DFT results

Task: estimate the PBEsol result for dimagnesium germanide (P$\bar{6}$2m, no. 189).
Answer: volume 19.8 Å³ per atom

Q: What does SevenNet-0 (machine-learned potential) give for SnGe6Si (I-4) (+3% biaxial strain in the (001) plane)?
A: The volume is 25.2 Å³ per atom.

Q: What does HSE06 give for Cs$_{2}$PdSe$_{2}$ (Immm, no. 71)?
A: The volume is 32.8 Å³ per atom.

Q: What does PET-OMat-S (machine-learned potential) give for iron palladium (I4$_{1}$/amd, no. 141)?
A: The volume is 13.9 Å³ per atom.

Task: estimate the PBEsol result for LaPdCu$_{4}$ (Cmmm, no. 65).
Answer: volume 15.5 Å³ per atom

Task: estimate the HSE06+D3(BJ) result for TiMo$_{3}$S$_{6}$Te$_{2}$ (P3m1, no. 156) (-1.5% biaxial strain in the (0001) plane).
Answer: volume 18.0 Å³ per atom

Task: estimate the r2SCAN result for Ca$_{6}$Al$_{2}$C (C2/m, no. 12).
Answer: volume 29.4 Å³ per atom

Q: What does r2SCAN give for Pd$_{2}$Al (Cmc2$_{1}$, no. 36)?
A: The volume is 15.0 Å³ per atom.

Task: estimate the PET-OMAD-S+D3(BJ) (machine-learned potential) result for ZrSe$_{5}$ (Cmcm, no. 63) (-0.8% uniaxial strain along [001]).
Answer: volume 23.4 Å³ per atom

Task: estimate the MS1 result for BaMg2O3 (Immm).
Answer: volume 13.3 Å³ per atom

Q: What does HSE06 give for ordered BaS$_{0.25}$Se$_{0.75}$ (P4/mmm, no. 123)?
A: The volume is 35.6 Å³ per atom.

Q: What does WC give for Cs2LiAlCl6 (Fm-3m) (at 0.5 GPa)?
A: The volume is 24.4 Å³ per atom.

Q: What does MACE-MPA-0 (machine-learned potential) give for RbKAgSb (Ama2)?
A: The volume is 37.0 Å³ per atom.

Task: estimate the PBEsol result for CZSiS (Pc, no. 7) (-1.2% biaxial strain in the (100) plane).
Answer: volume 17.3 Å³ per atom
As measured, unstrained Cu2ZnSiS4 (Pmn21) has a volume of 18.26 Å³/atom (296 K, diffraction).

Q: What does GAM give for Hf2GaN (P63/mmc) (+1% uniaxial strain along [1-100])?
A: The volume is 15.7 Å³ per atom.

Task: estimate the r2SCAN result for MgTaRu2 (P4/mmm).
Answer: volume 15.3 Å³ per atom